Simulation summary

## monoclinic Bi7O5F11 (C2, #5)
vdW-DF2 results
volume: 16.2 Å³/atom
observed: volume = 14.85 Å³/atom (293 K, diffraction)

## chalcopyrite CdSnAs2
rVV10 results
isotropic shear modulus: 20.9 GPa
isotropic Young's modulus: 54.5 GPa
isotropic Poisson's ratio: 0.306
elastic constant C11: 64.9 GPa
elastic constant C12: 38.2 GPa
elastic constant C13: 38.3 GPa
observed: Young's modulus = 75.3 GPa